Compound	Symmetry	Case	Theory	Result	lab value
4H-zinc sulfide	No. 186	-	DFT (LDA)	volume 18.7 Å³ per atom	volume = 19.81 Å³/atom (4-layer polytype, diffraction)
ScBN2	No. 38	-	rev-vdW-DF2	energy of formation -0.95 eV per atom	-
In5AlP4As2	No. 156	ε_biax = -3% in the (0001) plane	HSE06@PBE	calculated smallest direct gap 1.065 eV	-
GeZrSi2O8	I-4	-	DFT-PBE	energy of formation -2.41 eV per atom	-
ScNbS4	No. 82	-	DFT-PBEsol	energy of formation -1.04 eV per atom	-
EuCu6Al6	No. 12	-	PBE+U	lattice constant a 10.06 Å; lattice constant b 8.846 Å; lattice constant c 5.091 Å; β of the conventional cell 120.0 °	-
BaSrTiSnO6	No. 216	-	DFT-PBEsol	energy of formation -2.78 eV per atom	-
GaAlO3	No. 161	-	PW91	calculated band gap 4.20 eV	GaAlO3 (alloy, R-3c): band gap = 6.45 eV (film, XPS energy-loss onset)